First-principles data

HSEsol predicts that P_Se in ordered AlTe₀.₅Se₀.₅ (P6₃mc) (1 out of 8) has a calculated width of the largest electronic gap close to E_F of 0.864 eV and a calculated energy gap between occupied and unoccupied states of 0.000 eV.
r2SCAN+D3(BJ) gives Hg substituting for Ga (4-fold site) in beta-Ga2O3 (C2/m) (25% Hg) a calculated width of the largest electronic gap close to E_F of 1.255 eV and a calculated energy gap between occupied and unoccupied states of 0.000 eV. Experiment gives undoped Ga2O3 (C2/m) a band gap of 4.9 eV (direct).
HSE06@PBE gives neutral V_Hf in anatase hafnium oxide (I4₁/amd) (cell size N_atoms = 30) a calculated width of the largest electronic gap close to E_F of 3.780 eV, a calculated energy gap between occupied and unoccupied states of 1.962 eV, a net spin magnetisation per cell of 4 μ_B and a largest local magnetic moment (spin contribution) of 0.398 μ_B. Experimentally, undoped HfO2 (phase not stated) has a band gap of 5.65 eV (300 K).
DFT-PBE gives Bi_Sb in trigonal cesium antimony chloride (P321) (1 out of 4) a calculated width of the largest electronic gap close to E_F of 2.356 eV and a calculated energy gap between occupied and unoccupied states of 2.356 eV. Experiment gives undoped Cs3Sb2Cl9 (P321) an optical gap of 2.86 eV (single crystal, 295 K, UV-vis absorption edge).